[GGA-PBEsol] MoRu₂Ni (No. 187), under an applied pressure of 4.5 GPa: basal-plane ρe-ph at 300 K = 21.07 micro-ohm cm, phonon-limited resistivity along the c axis at 300 K = 27.42 micro-ohm cm, dimensionless electron–phonon coupling λel-ph = 0.706, electronic mean free path at T = 300 K = 2.857 nm
[GGA-PBEsol] Co₂FeSi (No. 225), biaxial ε∥ = +2.25%, (001) plane: volume = 11 Å3/atom
[r²SCAN] Ba2SrPbTeS3 (Pm): D_calc = 5.036 g/cm3, mean nearest-neighbour (NN) spacing = 3.031 Å, cell parameter a = 7.777 Å, length of lattice vector b = 4.514 Å, cell length c = 7.931 Å, lattice angle β of the conventional cell = 110.0 °
[WC] Cr₂MoRh₉ (No. 164): net spin moment = 0.3 Bohr magnetons per atom
[GGA-PBEsol] NaCl-type indium arsenide, -4.5% uniaxial deformation along [110], cell otherwise fixed (remark: without LO-TO splitting): top zone-centre optical mode = 157 cm⁻¹ [lab value: unstrained InAs (F-43m): highest zone-centre phonon 216.3 cm⁻¹ (Raman line scan)]
[r²SCAN] Ag₂Tl (No. 8): lowest q = 0 optical phonon frequency ν_opt (minus sign if imaginary) = 18.73 cm⁻¹
[MACE-MPA-0 (machine-learned potential)] Ti₃MoIr₂ (No. 65), biaxial ε∥ = +1%, (001) plane: energy difference ΔE with respect to the unstrained lattice = 2.783 meV/atom, average of the two in-plane principal stresses (tension taken as positive) = 2.931 GPa
[Hartree-Fock] Na₂Cd₂F₄BrCl (No. 107): calculated direct band gap = 11.64 eV
[GGA-PBEsol] Ag3Sn4 (R-3m): density of states within about 0.2 eV of the Fermi energy = 0.449 states/eV per atom
[LDA] Ba₆Te₂S₃Se (No. 5) (remark: doubtful): me* = 0.40 m0
[WC] fluorite calcium fluoride, +2% axial strain in the [110] direction: volume = 13 Å3/atom [lab value: unstrained CaF2 (Fm-3m): volume 13.59 Å³/atom (diffraction)]
[r2SCAN+D3(BJ)] Sn2SSeTe2 (P3m1), -1% biaxial strain in the (0001) plane: lowest q = 0 optical phonon frequency ν_opt (minus sign if imaginary) = 23.43 cm⁻¹
[GGA-PBEsol] RhGe₂ (No. 225): density of states within about 0.2 eV of the Fermi energy = 0.403 states/eV per atom, mean Fermi speed = 7.344 10⁵ m/s, Voigt–Reuss–Hill shear modulus = 18.25 GPa, Young's modulus E in the Hill approximation = 52.47 GPa, elastic constant C11 = 161.5 GPa, elastic constant C12 = 129.6 GPa
[r²SCAN] CdNiC₂O₆ (No. 148), biaxial ε∥ = +1%, (0001) plane (remark: without LO-TO splitting): top zone-centre optical mode = 1411 cm⁻¹
[optB88-vdW] Ta₂Al₃Pb (No. 69): density of states within about 0.2 eV of the Fermi energy = 0.362 states/eV per atom
[HSE] In₄GaP₃Bi₂ (No. 44): density of states within about 0.2 eV of the Fermi energy = 0.032 states/eV per atom
[revTPSS] CaNiCuSi (P63mc): density of states within about 0.2 eV of the Fermi energy = 0.404 states/eV per atom
[r2SCAN+SOC] La₆As₃P (No. 8), +1.5% axial strain in the [100] direction: density of states within about 0.2 eV of the Fermi energy = 0.739 states/eV per atom, energy difference ΔE with respect to the unstrained lattice = 1.092 meV/atom, longitudinal stress in uniaxial tension (+) or compression (−) = 0.632 GPa
[r2SCAN+D3(BJ)] Cs2CdZrO4 (I-4): static εr = 11
[HSE] Ti2Ta3 (C2/m): Debye temperature ΘD from the average sound velocity = 279.6 K
[GGA-PBEsol] Ni₃InSnSe₂ (No. 166): elastic constant C33 = 178.9 GPa, elastic constant C44 = 43.09 GPa, Poisson's ratio (Voigt–Reuss–Hill average) = 0.307, polycrystalline longitudinal elastic wave velocity vl = 4.186 km s⁻¹, aggregate shear-wave velocity VS = 2.208 km s⁻¹, Debye temperature ΘD from the average sound velocity = 288.4 K
[BEEF-vdW] Cu₂CdSiO₄ (No. 12): volume = 12 Å3/atom
[GGA-PBEsol] TaTiN2 (Pmn21): bulk modulus B0 = 227 GPa
[LDA] Mg3HgO4 (Pmmm): bulk modulus B0 = 163 GPa